formula & space group & expt. & functional & average volume per atom [Å³/atom] \\
\hline
La$_{2}$YCu$_{2}$Ga$_{2}$ & R$\bar{3}$m, rhombohedral & - & DFT (r2SCAN) & 21.8 \\
MgZr$_{3}$Rh$_{4}$ & R$\bar{3}$m, rhombohedral & - & DFT (r2SCAN) & 17.1 \\
CeAuI6 & P-1 & - & r2SCAN+rVV10 & 40.9 \\
BaMgSnTe$_{3}$ & P2$_{1}$/m, monoclinic & - & r2SCAN+rVV10 & 36.8 \\
Ag$_{4}$Mo$_{5}$O$_{17}$ & P$\bar{1}$, triclinic & - & DFT (r2SCAN) & 13.8 \\
Al₉Fe₄Si₆Tb & P4₂/nmc & volume = 14.41 Å³/atom (298 K, diffraction) & DFT (r2SCAN) & 13.9 \\
Rb3NbPoSe3 & R3m & - & r2SCAN+rVV10 & 37.3 \\
Cu$_{4}$Ag$_{3}$Au$_{2}$ & C2/m, monoclinic & - & DFT (r2SCAN) & 14.8 \\
VPd$_{12}$Sb$_{3}$ & P4/mmm, tetragonal & - & DFT (r2SCAN) & 15.9 \\
Ag7NbS6 & Pc & volume = 20.50 Å³/atom (diffraction) & DFT (r2SCAN) & 21.3 \\
Ru$_{2}$FeGa & P4/mmm, tetragonal & - & DFT (r2SCAN) & 13.2 \\
Rb$_{3}$PO$_{4}$·7H$_{2}$O & P2$_{1}$, monoclinic & - & DFT (r2SCAN) & 10.7 \\
Ba$_{3}$Pd$_{2}$Ga$_{3}$ & Cmcm, orthorhombic & - & DFT (r2SCAN) & 27.8 \\
Nb$_{2}$Sn & I4/mmm, tetragonal & - & DFT (r2SCAN) & 19.1 \\
Sc$_{3}$Zr$_{5}$ & Pmm2, orthorhombic & - & DFT (r2SCAN) & 23.9 \\
Ag$_{2}$CuPt$_{2}$O$_{6}$ & C2/m, monoclinic & - & DFT (r2SCAN) & 14.0 \\
ordered CaNi$_{2}$Sn$_{0.5}$Si$_{0.5}$ & P$\bar{3}$m1, trigonal & - & DFT (r2SCAN) & 18.3 \\
La$_{6}$Sn$_{2}$C & Fm$\bar{3}$m, cubic & - & DFT (r2SCAN) & 30.0 \\
LiSrCrF6 & P312 & - & r2SCAN+U & 13.3 \\
ordered In$_{0.75}$Ga$_{1.25}$O$_{3}$ & Ia$\bar{3}$d, cubic & - & DFT (r2SCAN) & 11.1 \\
Mn$_{12}$Ge$_{5}$ & R32, rhombohedral & - & DFT (r2SCAN) & 14.7 \\
CaV$_{2}$O$_{4}$ & Fddd, orthorhombic & CaV2O4 (Pnma): volume = 10.54 Å³/atom (diffraction) & r2SCAN+U & 12.0 \\
LiNi4Cd & F-43m & - & DFT (r2SCAN) & 12.6 \\
CsVN$_{2}$ & Fd$\bar{3}$m, cubic & - & DFT (r2SCAN) & 18.0 \\
Zr$_{4}$GeP$_{2}$ & Cmcm, orthorhombic & - & DFT (r2SCAN) & 19.9 \\
ZrCuIn & P$\bar{6}$2m, hexagonal & - & DFT (r2SCAN) & 18.4 \\
CaYPt & C2/m, monoclinic & - & DFT (r2SCAN) & 29.2 \\
Ba$_{2}$In$_{6}$Sn & P$\bar{3}$m1, trigonal & - & DFT (r2SCAN) & 30.2 \\
Y$_{5}$Ag$_{2}$ & C2/c, monoclinic & - & DFT (r2SCAN) & 28.8 \\
RaGa$_{2}$GeS$_{6}$ & P1, triclinic & - & DFT (r2SCAN) & 24.2 \\
Ba$_{3}$Bi$_{2}$O & Cmcm, orthorhombic & - & r2SCAN+rVV10 & 35.1 \\
Ti$_{5}$InGa$_{2}$ & I4/mcm, tetragonal & - & DFT (r2SCAN) & 17.5 \\